Computed values

## LiPd2Ga (space group P4/mmm)
r2SCAN results
mean atomic volume: 14 Å^3/atom

## Be2CrTe3 (space group P42/mmc)
r2SCAN results
mean atomic volume: 25 Å^3/atom

## NdAl3(BO3)4 (space group R32)
r2SCAN results
mean atomic volume: 9 Å^3/atom

## ZrOS (space group P213)
r2SCAN results
mean atomic volume: 16 Å^3/atom
experiment: volume 15.40 Å³/atom (diffraction)

## Ga6CsSb7 (space group P2_1)
r2SCAN+rVV10 results
mean atomic volume: 31 Å^3/atom

## Pd2B (space group Pnnm)
r2SCAN results
mean atomic volume: 13 Å^3/atom
experiment: volume 12.47 Å³/atom (diffraction)

## AlSe (space group R3m)
HSE06+D3 results
mean atomic volume: 24 Å^3/atom

## BAsO3 (space group P212121)
HSE06+D3 results
mean atomic volume: 13 Å^3/atom

## FeMnGdO5 (space group Pbam)
r2SCAN results
mean atomic volume: 11 Å^3/atom

## AgBi3O6 (space group P21/c)
r2SCAN results
mean atomic volume: 16 Å^3/atom

## Sn2LaBaSiP3S12 (space group P1)
SCAN results
mean atomic volume: 24 Å^3/atom

## ZnSrOSe (space group Cmcm)
rev-vdW-DF2 results
mean atomic volume: 19 Å^3/atom

## TaRbO3 (space group R3m)
r2SCAN results
mean atomic volume: 13 Å^3/atom
experiment: TaRbO3 (C2/m): volume 16.53 Å³/atom (diffraction)

## CrPO4 (space group Cmmm)
r2SCAN+U results
mean atomic volume: 9 Å^3/atom
experiment: CrPO4 (Imma): volume 11.74 Å³/atom (diffraction)

## Ti3Y2O9 (space group Pnma)
r2SCAN results
mean atomic volume: 12 Å^3/atom

## InAsTe3 (space group C2/m)
r2SCAN+rVV10 results
mean atomic volume: 30 Å^3/atom

## TmAgTe2 (space group P3m1)
r2SCAN+rVV10 results
mean atomic volume: 31 Å^3/atom

## Mg5ZnSb4 (space group I212121)
r2SCAN results
mean atomic volume: 29 Å^3/atom

## SnBi2AgTlS5 (space group R3m)
r2SCAN+rVV10 results
mean atomic volume: 24 Å^3/atom

## HgTe (space group Pa-3)
r2SCAN+rVV10 results
mean atomic volume: 31 Å^3/atom
experiment: HgTe (F-43m): volume 33.85 Å³/atom (diffraction)

## Au4Be3 (space group R-3m)
r2SCAN results
mean atomic volume: 14 Å^3/atom

## Cu4Si5S8 (space group I-4m2)
HSE06 results
mean atomic volume: 19 Å^3/atom

## Lu3SmO6 (space group Ia-3)
r2SCAN results
mean atomic volume: 14 Å^3/atom

## 4H-SnSe2 (space group P6_3mc)
r2SCAN+rVV10 results
mean atomic volume: 26 Å^3/atom
experiment: SnSe2 (P-3m1): volume 25.73 Å³/atom (diffraction)